r²SCAN+rVV10 predicts that A15 AuNb₃ (remark: doubtful: the average over energy may be far from the value at the Fermi level itself, and can even change the other way) has a density of states within about 0.2 eV of the Fermi level of 1.404 states/eV per atom.

PBEsol gives AgCrS2 in R3m (+1.5% uniaxial strain along [1-100]) a largest spin moment on one atom of 2.840 μB, an energy relative to the unstrained cell of 1.047 meV/atom and a uniaxial stress, positive in tension of 1.363 GPa. When unstrained AgCrS2 (R3m) is measured, the ordered moment is 2.66 μB (for Cr, 1.5 K, neutron powder diffraction).

PBE+D3 gives Ge₂CO₂ in I-4m2 an electron effective mass of 0.28 electron masses.

PBE+U predicts that ZrHf3O8 in Immm has a hole mass (harmonic mean over directions) of 2.268 m_e.

PBEsol gives Sn₂Zn₃Ag₃ in Pm (-0.5% biaxial strain in the (010) plane) a density of states within about 0.2 eV of the Fermi level of 0.295 states/eV per atom, an energy relative to the unstrained cell of 0.349 meV/atom and a mean in-plane stress, positive in tension of -0.384 GPa.

PBEsol predicts that CoGe₂ in Cmce (at 2 GPa) has a longest distance from Ge to its first shell of neighbours of 2.968 Å and a change in volume of -1.295 %.

PBE+D3(BJ) predicts that InSbTe₃ in R3m has a formation energy of -0.19 eV per atom.

SevenNet-l3i5 (machine-learned potential) gives PtCo₂Fe in Cm (-0.75% uniaxial strain along [001]) an energy relative to the unstrained cell of 0.631 meV/atom and a uniaxial stress, positive in tension of -2.189 GPa.

revPBE gives wurtzite BN (-1.2% uniaxial strain along [1-100]) an electron effective mass of 0.42 electron masses.

PBE gives Fe₂Ta₂Hf₂C in I-4m2 a volume of 14.9 Å³ per atom.

r2SCAN gives Pb₃Se₂Te in C2/m (C2/m order) a density of 8.036 g/cm³, a mean distance to the nearest neighbour of 3.104 Å, a lattice constant a of 7.713 Å, a lattice constant b of 13.37 Å, a lattice constant c of 7.714 Å and a β of the conventional cell of 109.5 °.

MACE-MPA-0 (machine-learned potential) gives WNb₂ZrN₄ in Cm a formation energy of -0.88 eV per atom.

PBEsol predicts that SnSi₄C₅ in P3m1 (+1.5% biaxial strain in the (0001) plane, other dimensions held) has a calculated smallest direct gap of 2.382 eV.

PBEsol gives NbVO₄ in Cmmm (-1.5% uniaxial strain along [100]) a lattice constant a of 6.469 Å, a lattice constant b of 6.648 Å, a lattice constant c of 2.979 Å, a density of 5.387 g/cm³, a mean distance to the nearest neighbour of 1.965 Å and a shortest distance from O to its first shell of neighbours of 1.953 Å.

optB86b-vdW gives ScGaO₃ in R-3 a calculated band gap of 4.36 eV.

r2SCAN predicts that SbFeO₃ in P4mm has a hole mass (harmonic mean over directions) of 0.635 m_e and a largest spin moment on one atom of 3.942 μB.

MACE-MPA-0 (machine-learned potential) predicts that Zn₂CdMgO₄ in C2 (C2 order) has a bulk modulus of 97 GPa.

HSE06 predicts that BiRbK₂Cl₆ in Fm-3m (at 1.5 GPa) has a calculated band gap of 4.67 eV.

rigid-ion Morse (force field) predicts that TiO2 in P3121 (+0.5% uniaxial strain along [11-20]) has an energy relative to the unstrained cell of 0.093 meV/atom and a uniaxial stress, positive in tension of 0.320 GPa.

r²SCAN+rVV10 gives MoWS₂Se₂ in Cm (+1.5% biaxial strain in the (100) plane) a calculated smallest direct gap of 1.385 eV. When MoWS2Se2 (alloy, P63/mmc) is measured, the optical gap is 1.74 eV (nanostructure, UV-Vis absorbance).

MACE-MPA-0 (machine-learned potential) gives Co₂FeWP₂ in Pmc2₁ (-4.5% biaxial strain in the (001) plane) an energy relative to the unstrained cell of 58.47 meV/atom and a mean in-plane stress, positive in tension of -19.28 GPa.

PBE predicts that WC-type NbN has a volume of 11.0 Å³ per atom. Experiment gives NbN (P-6m2) a volume of 10.44 Å³/atom (diffraction).

PBEsol gives Ga₂Mo₃Ta₃C₄ in P3m1 a volume of 12.5 Å³ per atom.

PBE gives Nb₂Li₂O₃Te₃ in R3 (remark: doubtful: it includes the strain energy of another functional's geometry) a formation energy of -1.20 eV per atom.

PBE gives TiLa₂N₂S₂ in P-6m2 a volume of 19.2 Å³ per atom.

PBEsol gives TiVSi₂ in Cmmm (+3% uniaxial strain along [001], other dimensions held) a calculated band gap of 0.00 eV.

r2SCAN gives TiZr₃O₆Te₂ in Pm (+0.8% biaxial strain in the (010) plane) a volume of 17.1 Å³ per atom.

PBE+D3(BJ) gives 1T-TiSe₂ in P-3m1 a volume of 20.5 Å³ per atom. In the lab, it shows a volume of 21.60 Å³/atom (diffraction).

LDA predicts that α-MoO3 in Pnma (+5.4% shear strain between [010] and [100]) has an electron effective mass of 0.73 electron masses.

r2SCAN predicts that CsCl-type RuSi in Pm-3m (-3% uniaxial strain along [110]) has a density of states within about 0.2 eV of the Fermi level of 0.094 states/eV per atom, an energy relative to the unstrained cell of 9.161 meV/atom and a uniaxial stress, positive in tension of -8.756 GPa.

MACE-MPA-0 (machine-learned potential) gives Sn₂Hg₂S₂TeSe in Pmm2 (remark: without LO-TO splitting) a highest zone-center phonon of 213 cm⁻¹.

vdW-DF-C09 gives ZrSi₃O₈ in R3m a hole mass (harmonic mean over directions) of 1.661 m_e.